First-principles data

| compound | symmetry | method | cell volume per atom [Å³/atom] | lab value |
|---|---|---|---|---|
| inverse perovskite Nd3SnN | - | r²SCAN | 25.0 | - |
| Mn3Al5 | P4/mmm | r²SCAN | 14.2 | - |
| NaSrAs | No. 189 | r²SCAN | 27.1 | volume 27.04 Å³/atom (diffraction) |
| LaAgTa2O7 | No. 119 | r²SCAN | 14.8 | - |
| PrRhGe3 | No. 107 | r²SCAN | 19.6 | - |
| Ca2OsH6 | Fm-3m | r²SCAN | 10.4 | - |
| Ta2ReOs | No. 225 | r²SCAN | 16.0 | - |
| Cs2SnI6 | Fm-3m | r²SCAN+rVV10 | 43.5 | volume 43.67 Å³/atom (293 K, diffraction) |
| SrCa2MgSi2O8 | No. 147 | r²SCAN | 12.0 | - |
| NaBr | P63/mmc | r²SCAN | 32.1 | NaBr (Fm-3m): volume 26.65 Å³/atom (305 K, diffraction) |
| CsN2 | No. 71 | r²SCAN | 25.8 | - |
| Fe4Co8GaSi3 | No. 166 | r²SCAN | 11.1 | - |
| cubic perovskite LiBaF3 | - | r²SCAN | 12.6 | - |
| CeY4S7 | No. 8 | r²SCAN | 23.6 | - |
| GdRhZn4 | No. 216 | r²SCAN+rVV10 | 15.4 | - |
| Sc5PS4 | Immm | r²SCAN | 17.9 | - |
| Si2BP | No. 9 | r²SCAN+rVV10 | 15.3 | - |
| Fe5Ni4 | No. 139 | r²SCAN | 11.2 | - |
| tetragonal Cu3AsS4 | - | HSE06 | 18.5 | Cu3AsS4 (Pmn21): volume 18.27 Å³/atom (diffraction) |
| ZrCuSiAs | P4/nmm | optB86b-vdW | 16.1 | - |
| Sc5SbSe4 | No. 166 | r²SCAN+rVV10 | 21.4 | - |
| Na8Al6Si6O25 | No. 146 | HSE06 | 15.5 | - |
| Cd2Ge2Sb3N | No. 5 | r²SCAN | 25.7 | - |
| γ-In2Se3 | P61 | r²SCAN+rVV10 | 28.9 | volume 28.22 Å³/atom (diffraction) |
| K6Li2MnW6O24·12H2O | No. 166 | r²SCAN+U+rVV10 | 11.3 | - |
| CrPuO3 | No. 62 | r²SCAN+U | 11.5 | - |
| Sc3ZnC | Imma | r²SCAN | 17.9 | - |
| CaAg2Se2 | No. 164 | r²SCAN | 23.1 | - |
| Y5Sb4 | No. 87 | r²SCAN | 31.9 | - |
| Ag2HgSnTe3S | No. 8 | r²SCAN+rVV10 | 30.6 | - |
| CaCuSb | No. 194 | r²SCAN+rVV10 | 23.0 | volume 23.29 Å³/atom (diffraction) |
| juangodoyite Na2Cu(CO3)2 | P21/c | r²SCAN+U | 11.5 | volume 11.61 Å³/atom (diffraction) |